crystal, space group, system, method, remark, result, observed
TaZrGe2, No. 25, under 2.5 GPa, GGA-PBE, -, electronic density of states near the Fermi level (within about 0.2 eV) 0.469 states/eV per atom, -
SnSi11, No. 115, -, GGA-PBEsol, without LO-TO splitting, top zone-centre optical mode 495 1/cm, -
MgKHBr2, No. 47, -, HSE06@PBE, -, calculated direct band gap 5.547 eV, -
MoAl6O12, No. 148, -, HSE, -, calculated energy band gap 3.69 eV, -
InAlPAs, Pmm2, -1% uniaxial strain along [100], HSE, -, calculated energy band gap 1.75 eV, -
SnO2, P3221, on the lattice of TiO2, GGA-PBE, -, frequency of the lowest Γ-point optical mode (negative values denote imaginary frequencies) 78.83 1/cm, -
Cd2ZnTe3, Cm, -, PET-MAD-S 1.6 (machine-learned potential), -, frequency of the lowest Γ-point optical mode (negative values denote imaginary frequencies) 27.57 1/cm, -
ordered Sn0.4Ge0.6Se0.6Te0.4, No. 160, -1.2% uniaxial deformation along [010], GGA-PBE, -, elastic strain energy 0.770 meV/atom; longitudinal stress in uniaxial tension (+) or compression (−) -0.726 GPa, -
rhombohedral potassium metaniobate, -, starting from the monoclinic Cc structure, GGA-PBE, -, energy difference ΔE with respect to the R3m phase -0.06 meV/atom, -
Co2SrAs2, No. 139, -, GGA-PBE, -, density 6.425 g/cc; average distance from each atom to its closest neighbor 2.520 angstrom; a-axis length 3.977 angstrom; c lattice constant 11.61 angstrom; average distance from the Co site to its 4 nearest neighbors 2.330 angstrom, "a = 3.947, c = 11.773 Å (ThCr2Si2-type body-centred tetragonal, diffraction)"
Al4GaYN6, No. 8, (001) in-plane biaxial strain of +0.5%, GGA-PBE, doubtful, harmonic mean of the directional hole effective masses 2.207 m_0, -
Pd2In, P63/mmc, -, PET-MAD-S 1.6 (machine-learned potential), -, G_VRH 31.43 GPa; Hill Young's modulus EH 87.26 GPa; single-crystal elastic constant C11 191.8 GPa; single-crystal elastic constant C12 133.9 GPa; single-crystal elastic constant C13 71.29 GPa; single-crystal elastic constant C33 235.0 GPa, -